Within SCAN0, tugtupite (AlBeClNa₄O₁₂Si₄) is found to have a calculated largest energy gap near the Fermi level of 7.468 eV and a calculated HOMO-LUMO gap of 7.468 eV. Within HISS, NiO₄W (P2/c) (remark: not the ground state) is found to have a calculated largest energy gap near the Fermi level of 4.546 eV, a calculated HOMO-LUMO gap of 4.546 eV and a maximum site-projected spin moment of 1.782 μ_B. In experiments on it, the band gap is 2.97 eV (wolframite) and the ordered moment is 2.25 μB (for Ni, by neutron diffraction, on a single crystal). Ba₄O₃ (P4̄3m) was studied in HISS, where its calculated largest energy gap near the Fermi level equals 2.288 eV and its calculated HOMO-LUMO gap equals 0.470 eV. Within r2SCAN+rVV10, LiMnO₄ (Cmcm) is found to have a calculated largest energy gap near the Fermi level of 1.838 eV and a calculated HOMO-LUMO gap of 1.838 eV. A neutral vacancy on the magnesium sublattice (V(Mg)) (next to 3 S and 1 Se) in Mg₃S₂Se₅Zn₄ (R3m) (simulation box of 42 atoms) was studied in HSE12s, where its calculated largest energy gap near the Fermi level equals 2.525 eV, its calculated HOMO-LUMO gap equals 0.000 eV, its total magnetic moment per cell equals 2 μ_B and its maximum site-projected spin moment equals 0.502 μ_B. Cobalt substituting for rhodium (Co(Rh)) in NaRhSe₂ (R3̄m) (site fraction 1/7) was studied in ωB97X, where its calculated largest energy gap near the Fermi level equals 5.557 eV and its calculated HOMO-LUMO gap equals 5.557 eV. AgO₈W₂Y (C2/m) was studied in optPBE-vdW, where its calculated largest energy gap near the Fermi level equals 3.011 eV and its calculated HOMO-LUMO gap equals 3.011 eV. Yttrium substituting for cadmium (Y(Cd)) in ilmenite CdO₃Sn (site fraction 1/8) was studied in r2SCAN+rVV10, where its calculated largest energy gap near the Fermi level equals 1.871 eV and its calculated HOMO-LUMO gap equals 0.000 eV. In the lab, undoped CdO3Sn (ilmenite, R-3) shows a band gap of 3.07 eV. Within hybrid DFT (HSE06), a neutral Hg-on-Cd antisite in CdHg4As2I4 (P21) (44-atom cell) is found to have a calculated largest energy gap near the Fermi level of 1.506 eV and a calculated HOMO-LUMO gap of 1.506 eV. Within DFT (PBEsol), a neutral vacancy on the rhodium sublattice (V(Rh)) in layered LiO₂Rh (simulation box of 28 atoms) is found to have a calculated largest energy gap near the Fermi level of 1.088 eV and a calculated HOMO-LUMO gap of 0.265 eV. A neutral Na vacancy in RbNaO (P4/nmm) (24-atom cell) was studied in DD-r2SCANH (remark: doubtful: the run may have ended in a false, metastable or unconverged electronic or spin state), where its calculated largest energy gap near the Fermi level equals 3.609 eV, its calculated HOMO-LUMO gap equals 0.000 eV and its maximum site-projected spin moment equals 0.240 μ_B. ScAu3O6 (P-1) was studied in DFT (r2SCAN), where its calculated largest energy gap near the Fermi level equals 1.282 eV and its calculated HOMO-LUMO gap equals 1.282 eV.